Calculated properties

DFT-r2SCAN predicts that La2Ni3AuSn4 in P-4m2 has an average volume per atom of 21.2 Å^3/atom. DFT-r2SCAN gives ordered Sr0.5Ca0.5PdGa2 in Amm2, #38 an average volume per atom of 20.6 Å^3/atom. DFT-r2SCAN predicts that Y4Ti2Nb2O15 in Imm2, #44 has an average volume per atom of 11.6 Å^3/atom. r²SCAN+U predicts that Cs2NaUBr6 in Fm-3m has an average volume per atom of 38.6 Å^3/atom. DFT-r2SCAN gives Hf2Ta4Ga3C3 in C2/c, #15 an average volume per atom of 14.7 Å^3/atom. r²SCAN+U predicts that Ba2MgFe2B2P4O18 in P-1, #2 has an average volume per atom of 12.2 Å^3/atom. r²SCAN+rVV10 gives Y8GeSb3Te4 in R-3m an average volume per atom of 28.8 Å^3/atom. r²SCAN+rVV10 gives TlAg2CdCl8 in P2/m, #10 an average volume per atom of 24.9 Å^3/atom. r²SCAN+U predicts that RbMoF4 in P21/c has an average volume per atom of 16.6 Å^3/atom. DFT-r2SCAN gives SnF3 in C2/c, #15 an average volume per atom of 15.7 Å^3/atom. DFT-r2SCAN predicts that SrMgAu in Pnma, #62 has an average volume per atom of 26.3 Å^3/atom. DFT-r2SCAN predicts that Zr2GeSi in Amm2 has an average volume per atom of 18.1 Å^3/atom. DFT-r2SCAN predicts that PdCu3Au in C2/c, #15 has an average volume per atom of 13.4 Å^3/atom. DFT-r2SCAN predicts that La2(HPO3)3 in Pnma, #62 has an average volume per atom of 12.6 Å^3/atom. Experimentally, it has a volume of 12.57 Å³/atom (295 K, diffraction). DFT-r2SCAN predicts that ScHf3Pt4 in Pm, #6 has an average volume per atom of 18.6 Å^3/atom. DFT-r2SCAN gives TaVW6 in P4/mmm, #123 an average volume per atom of 15.8 Å^3/atom.